Q: What does LDA give for SrRu₂GeAs [#107] ((001) in-plane biaxial strain of +3%)?
A: The theoretical band gap is 0.00 eV.

Task: estimate the PET-MAD-S 1.6 (machine-learned potential) result for ordered CaAuAs₀.₅Sb₀.₅ [#156] (remark: without LO-TO splitting).
Answer: top optical phonon 207 cm-1

Q: What does PET-OMat-S (machine-learned potential) give for half-Heusler HfIrAs?
A: The shear modulus (Hill average) is 56.53 GPa, the Young's modulus (Hill average) is 152.9 GPa, the elastic constant C11 is 229.3 GPa, the elastic constant C12 is 144.3 GPa, the elastic constant C44 is 68.43 GPa and the Poisson's ratio (Hill average) is 0.352.

Q: What does AM05 give for ordered RhNiAs₀.₅P₀.₅ [#99] (remark: doubtful: it includes the strain energy of another functional's geometry)?
A: The energy of formation is -0.60 eV/atom.

Task: estimate the r²SCAN result for Ga₇P₂Bi₂Sb₃ [#160].
Answer: volume 27.1 Å³/atom

Task: estimate the r2SCAN+SOC result for Nb₃Zn₂In [#123] (at the lattice parameters of Hf₃Zn₂In).
Answer: density of states within about 0.2 eV of the Fermi level 0.509 states/eV per atom

Task: estimate the PET-OMat-S (machine-learned potential) result for B2NP [Pmc21].
Answer: volume 8.7 Å³/atom

In the lab, SO2 (Aea2) shows a highest zone-centre phonon of 1322 cm⁻¹ (infrared absorption).
Q: What does rVV10 give for SO₂ (sulfur dioxide) [#1] (remark: without LO-TO splitting)?
A: The top optical phonon is 1217 cm-1.

Q: What does PBE0 give for ordered Li₀.₅Na₀.₅Cl [#122]?
A: The theoretical smallest direct gap is 7.297 eV.

Task: estimate the MS1 result for TiCr₃Al₂ [#123].
Answer: net moment 1.23 μB/atom

Task: estimate the r2SCAN+D3(BJ)-ATM result for lithium niobite (LiNbO₂) (uniaxial strain ∥ [112̄0]: -2%).
Answer: static permittivity 14.1

Task: estimate the GGA-PBEsol result for Fr2Cs2CuBr3 [Cmmm].
Answer: bulk modulus 11 GPa